Task: estimate the DFT-LDA result for a free-standing 2D crystal of C (carbon) [R-3m] (layer count 2).
Answer: work function Φ 4.64 eV
Experimentally, C (graphene, P63/mmc) has a work function of 4.6 eV (monolayer).

Q: What does r2SCAN+rVV10 give for a free-standing 2D crystal of TiSnS2Se2 [Cm] (1 ML) (remark: doubtful)?
A: The work function Φ is 5.98 eV.

Q: What does DFT (PBE) give for a (100)-oriented surface of ZrGa3 [I4/mmm] (5.9-Å-thick slab)?
A: The work function Φ is 4.05 eV.

Task: estimate the DFT (PBEsol) result for a (001)-oriented surface of Cd2P3I [C2/c] (14.7-Å-thick slab) (remark: doubtful: a missing or small moment may come from starting with too little spin, or none).
Answer: work function Φ 4.94 eV

Task: estimate the RPBE result for a (100)-oriented surface of TiNiGeSi [Pmn21] (7.7-Å-thick slab).
Answer: work function Φ 4.19 eV

Q: What does AM05 give for the (100) surface of ZrVSi [P4/nmm] (11.1 Å film)?
A: The work function Φ is 3.86 eV.

Q: What does vdW-DF-C09 give for a (10-10)-oriented surface of HfZr2N3 [P-3m1] (5.5-Å-thick slab)?
A: The work function Φ is 3.38 eV.

Task: estimate the r2SCAN meta-GGA result for a (001)-oriented surface of rocksalt scandium monocarbide [Fm-3m] (13.9-Å-thick slab).
Answer: work function Φ 4.45 eV

Q: What does DFT (PBEsol) give for a (101)-oriented surface of ThCr2Si2-type BaRu2As2 (11.9-Å-thick slab)?
A: The work function Φ is 3.94 eV.

Q: What does r2SCAN meta-GGA give for the (10-10) surface of Ta2NbC3 [P-3m1] (5.4 Å film)?
A: The work function Φ is 4.28 eV.

Q: What does r2SCAN meta-GGA give for the (11-20) surface of GaBP2 [R3m] (5.3 Å film)?
A: The work function Φ is 5.37 eV.

Q: What does DFT (PBEsol) give for the point defect Sb_S (site 4 of 5) in a sheet of Nb2W2MoS10 (on 1 of 20 sublattice sites) (remark: doubtful)?
A: The work function Φ is 5.56 eV.

Task: estimate the r2SCAN meta-GGA result for a (11-20) thin film of ZrB2 (zirconium boride) (about 8 Å thick, with hafnium in place of the outermost zirconium).
Answer: work function Φ 4.33 eV

Task: estimate the vdW-DF-C09 result for a (11-20)-oriented surface of FeNi [P-6m2] (6.3-Å-thick slab).
Answer: work function Φ 4.07 eV

Q: What does DFT (PBE) give for a (110)-oriented surface of NbC (niobium(IV) carbide) [F-43m] (5.1-Å-thick slab)?
A: The work function Φ is 3.91 eV.
In the lab, NbC (Fm-3m) shows a work function of 3.8 eV.

Q: What does DFT (PBEsol) give for the (100) surface of gamma-TiCu [P4/nmm] (6.3 Å film)?
A: The work function Φ is 3.67 eV.

Q: What does PW91 give for a free-standing 2D crystal of NbSSe [P63mc] (layer count 2) (remark: doubtful)?
A: The work function Φ is 5.89 eV.

Task: estimate the DFT (PBEsol) result for a (11-20)-oriented surface of HfZrTiN3 [P3m1] (4.7-Å-thick slab).
Answer: work function Φ 3.30 eV

Q: What does PW91 give for a (0001) thin film of Cu3Sn (about 9 Å thick, with rhodium in place of the outermost tin)?
A: The work function Φ is 4.79 eV.

Task: estimate the DFT (PBEsol) result for a (11-20)-oriented surface of AgAuCuSn [P3m1] (6.3-Å-thick slab).
Answer: work function Φ 4.41 eV

Q: What does MS2 give for a (001)-oriented surface of RhSi (rhodium monosilicide) [P21/c] (5.1-Å-thick slab)?
A: The work function Φ is 4.63 eV.

Q: What does DFT (PBE) give for the (11-20) surface of Sn4C3Ge [R3m] (9.4 Å film) (remark: doubtful)?
A: The work function Φ is 4.42 eV.

Q: What does PBE+D3(BJ) give for a free-standing 2D crystal of Hf2TeSe3 [P-3m1] (layer count 2)?
A: The work function Φ is 4.99 eV.

Task: estimate the DFT (PBE) result for a (0001)-oriented surface of D019 yttrium trialuminide [P63/mmc] (9.1-Å-thick slab).
Answer: work function Φ 3.82 eV

Q: What does RPBE give for a (10-10)-oriented surface of hcp elemental ruthenium [P63/mmc] (4.7-Å-thick slab)?
A: The work function Φ is 4.50 eV.
When it is measured, the work function is 4.6 eV (single crystal, (10-10) face, recommended from several methods).

Task: estimate the DFT (PBEsol) result for a (001)-oriented surface of HfZr4N5 [I4/m] (6.8-Å-thick slab).
Answer: work function Φ 2.28 eV

Task: estimate the DFT-LDA result for the point defect Te_Bi^× in a sheet of BiSbTe3 (20-site supercell).
Answer: work function Φ 4.84 eV

Q: What does DFT (PBEsol) give for a (11-20)-oriented surface of TiTaC [R3m] (6.2-Å-thick slab)?
A: The work function Φ is 3.42 eV.

Task: estimate the DFT (PBEsol) result for a (010)-oriented surface of MoPAs [Cmc21] (17.3-Å-thick slab).
Answer: work function Φ 4.80 eV

Task: estimate the DFT (PBEsol) result for a (11-20)-oriented surface of CoRu [R-3m] (9.0-Å-thick slab).
Answer: work function Φ 4.50 eV

Task: estimate the DFT-LDA result for a (11-20)-oriented surface of CdPb [R-3m] (6.8-Å-thick slab).
Answer: work function Φ 3.99 eV

Q: What does DFT (PBEsol) give for the (11-20) surface of Sn3C2Ge [P3m1] (5.6 Å film)?
A: The work function Φ is 4.52 eV.